Q: What does HSE03 give for Mo3TlTe3 (No. 176)?
A: The calculated electronic band gap is 0.00 eV.

Task: estimate the SevenNet-0 (machine-learned potential) result for Ru2CoIrSi8 (No. 166).
Answer: ΔHf -0.43 eV/atom

Q: What does PBE0 give for BiIr2NbS8 (Pmn21) (-2% biaxial strain in the (001) plane)?
A: The calculated electronic band gap is 1.56 eV.

In the lab, unstrained Ta2O5 (Pmmm) shows a volume of 12.73 Å³/atom (diffraction).
Q: What does GGA-PBEsol give for Ta2O5 (No. 65) (-0.8% uniaxial strain along [100])?
A: The average volume per atom is 13.8 Å3/atom.

Task: estimate the HSE06@PBE result for CuAu-I GaAlAs2 (+2% uniaxial strain along [001]).
Answer: calculated electronic band gap 1.78 eV

Q: What does CHGNet 0.3.0 (machine-learned potential) give for ZrSnSi2O8 (No. 71)?
A: The average volume per atom is 10.4 Å3/atom.

Task: estimate the WC result for Pt2Pd3Ge2V3 (No. 156).
Answer: magnetic moment 0.57 μB/atom

Q: What does MACE-MPA-0 (machine-learned potential) give for Hg2MgTe3 (No. 156)?
A: The single-crystal elastic constant C44 is 11.17 GPa, the Poisson's ratio (Hill) is 0.326, the polycrystalline longitudinal sound velocity is 2.938 km s⁻¹, the polycrystalline transverse sound velocity is 1.494 km s⁻¹ and the Debye temperature from elastic constants is 150.6 K.

Task: estimate the GGA-PBE result for thortveitite (Sc2Si2O7) (+2% biaxial strain in the (001) plane) (remark: doubtful).
Answer: direction-averaged hole mass mh (harmonic mean) 2.071 m_e

Task: estimate the DFT-LDA result for GeSc2Se2Te2 (No. 119).
Answer: mass per unit volume 5.607 g/cm³, mean distance to the closest neighbouring atom 2.726 Å, lattice constant a 5.643 Å, c 10.71 Å and average of the 6 shortest interatomic distances from the Sc site 2.793 Å

Task: estimate the MACE-MPA-0 (machine-learned potential) result for HfSi3O8 (No. 12).
Answer: average volume per atom 9.0 Å3/atom

Q: What does r2SCAN meta-GGA give for SrTl (No. 221) (on the lattice of SrCd)?
A: The electronic density of states near the Fermi level (within about 0.2 eV) is 0.534 states/eV per atom and the average band velocity magnitude at EF is 8.476 10⁵ m/s.

Q: What does GGA-PBEsol give for BaTiCO (P3m1) (remark: without LO-TO splitting)?
A: The ω_max(Γ) is 636 1/cm.

Q: What does MACE-MPA-0 (machine-learned potential) give for Mo10Ge3Si3 (No. 42) (-1.6% uniaxial strain along [100])?
A: The strain energy is 3.207 meV per atom and the tension-positive uniaxial stress is -4.477 GPa.

Q: What does WC give for W2Mo2GeSi7 (No. 99) (+1.2% biaxial strain in the (001) plane)?
A: The electronic density of states near the Fermi level (within about 0.4 eV) is 0.127 states/eV per atom.

Q: What does SevenNet-0 (machine-learned potential) give for BaSrNb2O6 (No. 225)?
A: The average volume per atom is 14.0 Å3/atom.

Task: estimate the GGA-PBE result for RuCo (Cm).
Answer: electronic density of states near the Fermi level (within about 0.2 eV) 1.259 states/eV per atom, spin polarization ratio near the Fermi energy -3.61 % and maximum local spin moment 0.839 μ_B

In the lab, unstrained SiO2 (P3221) shows a volume of 12.54 Å³/atom (diffraction).
Task: estimate the rev-vdW-DF2 result for alpha-quartz SiO2 (P3121) (-2% biaxial strain in the (0001) plane).
Answer: average volume per atom 11.9 Å3/atom

Q: What does MACE-MPA-0 (machine-learned potential) give for NaLaHf2Te6 (No. 38)?
A: The average volume per atom is 36.0 Å3/atom.

Q: What does GGA-PBEsol give for Mg2CdZnSe4 (No. 6)?
A: The average of the 4 shortest interatomic distances from the Se site is 2.556 Å.

Task: estimate the GGA-PBEsol result for Fe2MnPt3Ni2 (No. 47) (remark: not the ground state).
Answer: average volume per atom 12.9 Å3/atom

Q: What does GGA-PBEsol give for Sn2SSe (No. 166)?
A: The single-crystal elastic constant C44 is 50.88 GPa, the Poisson's ratio (Hill) is 0.272, the polycrystalline longitudinal sound velocity is 4.137 km s⁻¹, the polycrystalline transverse sound velocity is 2.314 km s⁻¹ and the Debye temperature from elastic constants is 262.4 K.

Q: What does GGA-PBE give for Pb2AlTaO6 (No. 123) (remark: doubtful)?
A: The CBM effective mass is 0.43 m_e.

Q: What does PET-OMat-S (machine-learned potential) give for Sc2YN3 (Immm) (on the lattice of Sc2InN3) (remark: without LO-TO splitting)?
A: The ω_max(Γ) is 560 1/cm.

Task: estimate the PBE+U result for HfSnSi2O8 (Immm).
Answer: CBM effective mass 0.35 m_e

Task: estimate the DFT-LDA result for anti-K2NiF4-type Sr4P2O.
Answer: calculated electronic band gap 1.12 eV

Q: What does r2SCAN meta-GGA give for YCl3 (P63/m) (-1.6% uniaxial strain along [0001])?
A: The CBM effective mass is 1.30 m_e.

Q: What does DFT-LDA give for SbScSeTe2 (No. 160)?
A: The shear modulus (VRH average) is 29.09 GPa, the isotropic Young's modulus in the Voigt–Reuss–Hill (VRH) scheme is 72.03 GPa, the single-crystal elastic constant C11 is 90.33 GPa, the single-crystal elastic constant C12 is 25.16 GPa, the single-crystal elastic constant C13 is 28.18 GPa and the single-crystal elastic constant C33 is 70.76 GPa.

Task: estimate the mBJ result for CdZn4S5 (R3m).
Answer: direction-averaged hole mass mh (harmonic mean) 0.808 m_e

Task: estimate the LAK result for Rb2PtSi2 (P-3m1).
Answer: calculated smallest direct gap 0.325 eV

Q: What does GGA-PBEsol give for Zr2Ti3N5 (No. 166) (+3% biaxial strain in the (0001) plane)?
A: The electronic density of states near the Fermi level (within about 0.2 eV) is 0.388 states/eV per atom, the strain energy is 25.79 meV per atom and the avg. in-plane stress (+ = tension) is 13.22 GPa.

Q: What does GGA-PBEsol give for TiCrC2 (No. 166) (-1.6% biaxial strain in the (0001) plane)?
A: The out-of-plane strain ε⊥ for the (0001) orientation is 0.993 %.